Calculated properties

* ZnBeSe2 (space group Pna21): DFT (r2SCAN) G 41 GPa, Young's modulus 103 GPa
* Y2ON (space group R-3m, rhombohedral): DFT (r2SCAN) bulk modulus B_0 164 GPa
* Ca2SeS (space group R3m, rhombohedral), (01-18) surface: r2SCAN+rVV10 surface energy 0.69 J/m2
* BaTeS3 (space group P2_1/m, monoclinic): r2SCAN+rVV10 atomic volume 28.6 Å³/atom
* Ti27CuC26 (titanium copper carbide) (space group Fm-3m, cubic), no spin: DFT (r2SCAN) mass density 4.97 g/cc, atomisation energy per atom 6.99 eV atom⁻¹, electronic density of states at the Fermi level N(E_F) 0.191 per eV per atom
* NaAg2Te2 (sodium silver telluride) (space group P-3m1, trigonal): DFT (r2SCAN) magnetic moment 0.00 μB per atom
* beta-MnB, (102) surface: DFT (r2SCAN) E_vac − E_F 4.60 eV
* TiS5 (space group Cmcm): r2SCAN+D4 atomic volume 20.4 Å³/atom
* KTh2(PO4)3 (space group R-3c, rhombohedral): DFT (r2SCAN) mass density 4.13 g/cc, E_compound − E_competing phases 53 meV per atom, atomisation energy per atom 6.25 eV atom⁻¹; vs observed: KTh2(PO4)3 (monoclinic, Cc): density = 5.451 g/cm³ (X-ray diffraction)
* Er2RhSi3 (erbium rhodium silicide) (space group Fmmm, orthorhombic), (111) surface: r2SCAN+rVV10 surface energy 1.51 J/m2
* Cu3VSe4 (space group P-43m): hybrid DFT (HSE06) calculated energy band gap 1.73 eV
* Ag7CdZnGa7Te4S12 (space group P1, triclinic), no spin: DFT (r2SCAN) atomic volume 23.7 Å³/atom
* ZnGa2SnN4 (zinc gallium tin nitride) (space group I-42m, tetragonal), (110) surface: DFT (r2SCAN) surface energy 1.84 J/m2
* Li3Ga4SbTe6 (space group R3): derived from HSE06, and from the study of doping limits (r2SCAN, against HSE06's band edges) width of the Fermi-level window between the doping limits 1.12 eV
* GdScN2 (gadolinium scandium nitride) (space group R-3m, rhombohedral): DFT (r2SCAN) E_f -1.90 eV atom⁻¹
* LiSbF6 (space group R-3): hybrid DFT (HSE06) calculated energy band gap 7.76 eV
* RbNbOBr4 (space group C2, monoclinic): r2SCAN+rVV10 bulk modulus B_0 17 GPa
* MgCd2ZnS4 (space group Pc): hybrid DFT (HSE06) calculated smallest direct band-gap energy E_g,dir 3.00 eV, calculated E_gap with SO coupling 2.98 eV
* LaDyO3 (lanthanum dysprosium oxide) (space group Pnma, orthorhombic): DFT (PBEsol) (remark: 4f moments left out) magnetic moment 0.00 μB per atom
* bixbyite-type Fe2O3: r2SCAN+U E_f -1.66 eV atom⁻¹; vs observed: Fe2O3 (α, R-3c): formation enthalpy = -824.25 kJ/mol (298 K)
* NiHf3S6 (nickel hafnium sulfide) (space group P2_1/m, monoclinic): HSE06 with spin-orbit coupling offset of the lowest direct bandgap above the fundamental bandgap (HSE06 hybrid functional with spin–orbit interaction) 0.11 eV, HSE06 band gap reduction due to spin-orbit coupling 0.00 eV
* NdIr4B4 (space group P42/n), (100) surface: RPBE RPBE adsorption energy of C 2.52 eV
* HgSCl (space group C2/m, monoclinic): r2SCAN+rVV10 calculated energy band gap 1.42 eV
* Ni9Au2O13 (nickel gold oxide) (space group Cm, monoclinic): DFT (r2SCAN) E_f -0.95 eV atom⁻¹
* Cs14TlAg7In6Cl42 (space group R-3, rhombohedral): HSEsol mass density 4.20 g/cc, E_compound − E_competing phases 0 meV per atom
* Ti4GaAs (titanium gallium arsenide) (space group P-6m2, hexagonal): DFT (r2SCAN) mass density 5.95 g/cc, E_compound − E_competing phases 84 meV per atom, atomisation energy per atom 4.69 eV atom⁻¹, electronic density of states at the Fermi level N(E_F) 0.11 per eV per atom
* La2RuN3 (lanthanum ruthenium nitride) (space group Immm, orthorhombic), (110) surface: DFT (r2SCAN) surface energy 1.11 J/m2
* intermetallic Rh3CuGa6 (space group P3m1, trigonal), (01-11) surface: DFT (r2SCAN) surface energy 1.22 J/m2
* cubic K2SiF6: DFT (r2SCAN) weighted surface energy of the Wulff shape 0.15 J/m2, flatness of the minimum-surface-energy crystal shape 1, elongation of the crystal's equilibrium form 1, sphericity Ψ of the equilibrium particle shape 0.85, E_f of a 5 nm nanoparticle -3.398 eV atom⁻¹
* intermetallic MgPt3 (space group R-3m, rhombohedral): r2SCAN+rVV10 E_f -0.38 eV atom⁻¹; vs observed: MgPt3 (Pm-3m): formation enthalpy = -178 kJ/mol (powder, 298 K, solution calorimetry in tin)
* Na8Au2Te5Cl30 (space group P-1, triclinic): r2SCAN+rVV10 mass density 3.15 g/cc, atomisation energy per atom 2.72 eV atom⁻¹
* In4AlN5 (indium aluminum nitride) (space group P2_1, monoclinic), V_N (q = 0) center: DFT (r2SCAN) net moment change per monovacancy (ΔM_vac) 0.00 μ_B